First-principles data

Compound	Space group	measured	Method	Volume [Å³/atom]
U2C2Se	C2/c, monoclinic	-	r2SCAN+rVV10	17.8
Al4SiC4	Pnma, orthorhombic	Al4SiC4 (P63mc): volume = 11.20 Å³/atom (298 K, diffraction)	HSE06	11.1
NbCu3Te2Se2	Cmm2, orthorhombic	-	HSE06+D3	23.0
BaSrPrNbO6	P-1	-	HSEsol	15.1
double perovskite ReSr2LiO6	I4/m, tetragonal	-	HSE06	12.2
tetragonal MoBaO4	-	volume = 16.67 Å³/atom (298 K, diffraction)	vdW-DF-cx	16.5
Cr5Se8	C2/m, monoclinic	-	r2SCAN+rVV10	22.4
Er3Co11B4	P6/mmm	-	r2SCAN	11.6